Within PBE0@PBE, the (0001) surface of hexagonal Li3Sb (film thickness 8.3 Å) is found to have a calculated band gap Eg of 2.3 eV. In the lab, Li3Sb (hexagonal, P63/mmc) shows a band gap of 1.0 eV (n-type).
Within HSEsol, Al3GaP4 (space group P-43m) is found to have a calculated band gap Eg of 2.3 eV.
A free-standing 2D crystal of Janus SnSSe (2 monolayers) was studied in PBE+D3(BJ), where its calculated band gap Eg equals 0.8 eV. Experiment gives SnSSe (alloy, P-3m1) a band gap of 1.59 eV (nanostructure, diffuse reflectance).
Within rev-vdW-DF2, a free-standing 2D crystal of Hf2SSeTe2 (space group Pm) (1 ML) is found to have a calculated band gap Eg of 0.0 eV.
The (11-20) surface of Al5P3N2 (space group R3m) (7.2 Å film) was studied in HSE06 hybrid DFT, where its calculated band gap Eg equals 2.3 eV.
The (100) surface of Mg2SnSiN4 (space group I-4) (film thickness 4.7 Å) was studied in HSE06 hybrid DFT, where its calculated band gap Eg equals 1.6 eV.
The (11-20) surface of ZrNbCN (space group P3m1) (film thickness 4.7 Å) was studied in GGA-PBEsol, where its calculated band gap Eg equals 0.0 eV.
Ga3P2Sb (space group Imm2) was studied in GGA-PBEsol, where its calculated band gap Eg equals 0.6 eV. Measurements on Ga3P2Sb (alloy, F-43m) find a band gap of 1.7 eV (film, spectroscopic ellipsometry).
Within HSE06 hybrid DFT, a sheet of Sb2Te3 (space group R-3m) (3 layers) is found to have a calculated band gap Eg of 0.4 eV. Experimentally, bulk Sb2Te3 (R-3m) has a band gap of 0.3 eV (300 K).
The (11-20) surface of Cd3S2Se (space group P3m1) (4.3 Å film) was studied in DFT-LDA, where its calculated band gap Eg equals 2.0 eV.
TiNbSi2 (space group Immm) was studied in GGA-PBE, where its calculated band gap Eg equals 0.0 eV.
Sr2ZrSnO6 (space group I4/m) was studied in MS2, where its calculated band gap Eg equals 4.3 eV.
Within HSE06@PBE, ferroelectric LiNbO3 (space group R3c) is found to have a calculated band gap Eg of 5.5 eV. When LiNbO3 (R3c) is measured, the optical gap is 3.94 eV (ferroelectric, congruent, UV-VIS absorption).
InGaSe2 (space group Cm) was studied in GLLB-SC, where its calculated band gap Eg equals 1.1 eV.
Within DFT-LDA, M'-YTaO4 (space group P2/c) is found to have a calculated band gap Eg of 3.9 eV. As measured, it has an optical gap of 5.1 eV (at an unstated temperature, from absorption and luminescence, on a powder).
The (010) surface of HfZr2Ni3Al3 (space group Amm2) (film thickness 17.7 Å) was studied in GGA-PBEsol, where its calculated band gap Eg equals 0.0 eV.
Within HSE06@PBE, Cd3SSe2 (space group I-4m2) is found to have a calculated band gap Eg of 1.5 eV.
In2B2AsP3 (space group Fmm2) was studied in PBEsol+D3, where its calculated band gap Eg equals 0.0 eV.
chalcopyrite InGaP2 (space group I-42d) was studied in GGA-PBE, where its calculated band gap Eg equals 1.2 eV. In experiments on InGaP2 (phase not stated), the band gap is 1.8 eV.
MgO (space group F-43m) was studied in r2SCAN0, where its calculated band gap Eg equals 6.4 eV. In experiments on MgO (Fm-3m), the band gap is 7.6 eV.
B20 RuSi was studied in PBE0 (remark: doubtful: the step to a band edge, which was taken from another method's bands, may not hold here), where its calculated band gap Eg equals 1.3 eV. When it is measured, the band gap is 0.31 eV (activated resistivity).
MgCdAsCl (space group P3m1) was studied in PBEsol+D3, where its calculated band gap Eg equals 0.0 eV.
Within PBE+D3, the (010) surface of GeSiN2O (space group Cm) (film thickness 6.0 Å) is found to have a calculated band gap Eg of 1.8 eV.
Within MS2, Ge (space group C2/m) (remark: doubtful: so small a gap may close between the k-points) is found to have a calculated band gap Eg of 0.0 eV.